Simulation summary

Formula; Symmetry; Theory; Remark; Volume [Å³ per atom]; measured
PtPdTa6; Pm-3, No. 200; DFT-PBEsol; -; 16.9; -
B1 CdO; -; DFT (LDA); -; 12.4; volume 12.95 Å³/atom (diffraction)
Cu2Sb3; R-3c, No. 167; DFT (LDA); -; 20.9; -
PbRu2O6; P-31m; r²SCAN+rVV10; -; 13.0; -
HgCdZn2TeSe3; Cm, No. 8; DFT-PBEsol; -; 26.7; -
SnLiCsCl6; P312, No. 149; MACE-MPA-0+D3(BJ) (machine-learned potential); -; 31.9; -
BaAl2O4; Ama2; DFT-PBEsol; -; 14.7; BaAl2O4 (P6322): volume 14.82 Å³/atom (diffraction)
ScCl; R-3m; rVV10; -; 23.4; -
InSc2N3; P4/nmm, No. 129; DFT-r2SCAN; -; 11.9; -
Ag6NbTa2; R-3m, No. 166; SOGGA; -; 16.4; -
Pt2Cu4Al; Cm; MACE-MPA-0 (machine-learned potential); -; 13.6; -
HfZr2Ir2Cu; C2/m; SevenNet-0 (machine-learned potential); doubtful: it relaxed to a cell whose proportions differ from the given one's by over 8%; 17.9; -
Au2Sr4N; I4/mmm, No. 139; MACE-MPA-0 (machine-learned potential); -; 30.2; -
Pt4CoFe5; Pmmm, No. 47; PET-OMat-S (machine-learned potential); -; 13.5; -
Bi2Te2O; C2/m, No. 12; r²SCAN+D3(BJ); -; 27.7; -
B2 AlGd; Pm-3m, No. 221; DFT-r2SCAN; -; 23.9; -